According to PBE+U, Zn$_2$Re$_3$Eu$_5$ (I2$_1$3) has an average volume per atom of 25.8 A^3/atom.
At the PBE level, In$_3$Fe$_6$LiSb$_3$ (P$\bar{6}$m2) shows a net spin moment of 0.98 μB/atom.
According to PBEsol, Si$_5$CGe$_4$ (R3m) has a DOS within ~0.2 eV of E$_F$ of 0.099 states/eV per atom.
According to PBEsol, NbTi$_2$C$_2$N (I4mm) (uniaxial [100] strain of -4.5%, laterally clamped) has an average nearest-neighbor distance of 2.100 Å, a shortest N–neighbor distance in the first coordination shell of 2.104 Å and a longest N bond length in the first coordination shell of 2.218 Å.
In the lab, Ag (P63/mmc) shows a volume of 17.81 Å³/atom (diffraction). According to PBE, hcp elemental silver has an average volume per atom of 17.9 A^3/atom.
At the PBEsol level, MoCd6 (Fm-3m) shows a mass per unit volume of 8.732 g/cm^3, an average nearest-neighbor distance of 2.959 Å, a unit-cell parameter a of 8.369 Å and a mean Cd-site bond distance (CN = 10) of 2.959 Å.
Experimentally, SiO2 (phase not stated) has a band gap of 9.0 eV (indirect). According to LDA, high tridymite (silicon dioxide) has a calculated band gap E$_g$ of 5.35 eV.
Experiment gives unstrained LiH (Fm-3m) a highest zone-centre phonon of 592 cm⁻¹ (zone-centre TO phonon). At the PBEsol level, LiH (lithium hydride) (Fm$\bar{3}$m) ((111)-plane biaxial strain: -1%) (remark: without LO-TO splitting) shows a highest Γ-point phonon frequency of 650 1/cm.
At the r²SCAN level, RuCoSc$_2$O$_6$ (C2/m) shows a calculated band gap E$_g$ of 0.00 eV.
At the r2SCAN+rVV10 level, Cu$_5$Zn$_3$O$_8$ (P4mm) shows a largest atomic spin magnetic moment of 0.211 μ_B.
In experiments on AlP (F-43m), the Debye temperature is 687 K (300 K). In experiments on AlP (zincblende, F-43m), the Vickers hardness is 9.4 GPa. At the MACE-MPA-0 (machine-learned potential) level, 2H-aluminium phosphide shows a stiffness matrix element C44 of 36.48 GPa, a ν$_{VRH}$ of 0.297, an empirically predicted hardness H$_V$ of 6.499 GPa, a speed of sound (longitudinal, polycrystalline) of 8.032 km s⁻¹, a polycrystalline shear wave velocity of 4.313 km s⁻¹ and an elastic Debye temperature θ$_D$ of 521.4 K.
At the PBE level, Ga$_7$P$_4$Sb$_3$ (Cm) ((001)-plane biaxial strain: +1.5%) shows a unit-cell parameter a of 13.83 Å, a unit-cell parameter b of 4.170 Å, a length of lattice vector c of 12.14 Å, a mass per unit volume of 4.659 g/cm^3, an average nearest-neighbor distance of 2.458 Å and a shortest Sb–neighbor distance in the first coordination shell of 2.624 Å.
According to HSE06, a 2D slab of SnHfS$_2$Se$_2$ (-1.5% in-plane uniaxial strain perpendicular to the shortest lattice vector) (remark: doubtful) has an electron affinity χ of 6.06 eV.
At the LDA+U level, a sheet of TaMoO4 (-1.5% biaxial strain in its plane) shows a DOS within ~0.2 eV of E$_F$ of 0.318 states/eV per atom.
According to PBE+D3(BJ), KCuH2O2 (C2) (remark: doubtful) has a unit-cell parameter b of 6.124 Å.
At the PET-OMat-S (machine-learned potential) level, CSi$_5$ (P3m1) shows an average volume per atom of 16.9 A^3/atom.
At the PET-OMat-S (machine-learned potential) level, Bi$_2$SnSe$_4$ (I$\bar{4}$m2) shows an average volume per atom of 30.0 A^3/atom.
According to PBEsol+D3(BJ), InGa3Sb4 (P3m1) (-3% biaxial strain in the (0001) plane) has an average volume per atom of 27.7 A^3/atom.
At the LDA level, GeSiC2 (R3m) shows a calculated band gap E$_g$ of 1.00 eV.
At the mBJ level, H$_2$CdSiO$_4$ (Pm) shows an effective mass of electrons of 0.41 m0.
According to Stillinger-Weber (force field), ordered CdS$_{0.5}$Se$_{0.5}$ (P3m1) (uniaxial [0001] strain of +1.5%, laterally clamped) has an elastic strain energy of 2.024 meV atom⁻¹ and an applied uniaxial stress (σ > 0 for tension) of 1.635 GPa.
According to EAM (force field), Co$_2$Fe$_3$ (C2/m) ((010)-plane biaxial strain: +1%) has an average volume per atom of 11.5 A^3/atom.
At the LDA level, RhRu$_2$ (C2/c) ([001] axis strained uniaxially by -1.2%) shows an average volume per atom of 13.0 A^3/atom.
According to PBEsol, Zn$_2$Mg$_2$SiGeO$_8$ (Imm2) has a formation energy per atom of -2.24 eV/atom.
According to PBE, a 2D slab of HfS$_3$ (hafnium trisulphide) (in-plane ε$_{xx}$ = ε$_{yy}$ = +0.8%) has an electron affinity χ of 4.90 eV.
At the PBE level, WTaCAl (R3m) shows a formation energy per atom of -0.20 eV/atom.
According to PBEsol, MnPb$_4$S$_2$Te$_3$ (C2/m) ((001)-plane biaxial strain: +3%) has a largest atomic spin magnetic moment of 4.221 μ_B, an elastic strain energy of 12.30 meV atom⁻¹ and a mean biaxial stress (tension positive) of 2.270 GPa.
According to vdW-DF-cx, NiMnFe$_2$ (R$\bar{3}$m) (remark: doubtful: it includes the strain energy of another functional's geometry) has a formation energy per atom of 0.02 eV/atom.
When unstrained MgGeN2 (Pna21) is measured, the density is 4.41 g/cm³ (X-ray density, X-ray powder diffraction). At the PBE level, MgGeN2 (P3m1) (-1% biaxial strain in the (0001) plane) shows a unit-cell parameter a of 3.212 Å, a length of lattice vector c of 5.433 Å, a mass per unit volume of 4.276 g/cm^3, an average nearest-neighbor distance of 1.885 Å, a shortest N–neighbor distance in the first coordination shell of 1.771 Å and a longest N bond length in the first coordination shell of 2.167 Å.
According to LDA, AlInPAs (R3m) has an average volume per atom of 23.6 A^3/atom.
When unstrained Bi2O2Se (tetragonal layered, I4/mmm) is measured, a = 3.88, c = 12.16 Å. At the PBEsol level, Bi$_2$O$_2$Se (bismuth oxyselenide) (I4/mmm) ([001] axis strained uniaxially by -2.4%) shows a unit-cell parameter a of 3.894 Å, a length of lattice vector c of 11.86 Å, a mass per unit volume of 9.771 g/cm^3, an average nearest-neighbor distance of 2.498 Å, a shortest Bi–neighbor distance in the first coordination shell of 2.312 Å and a longest Bi bond length in the first coordination shell of 2.312 Å.
At the LDA level, Cu2YGaS4 (I-4) (remark: without LO-TO splitting) shows a highest Γ-point phonon frequency of 356 1/cm.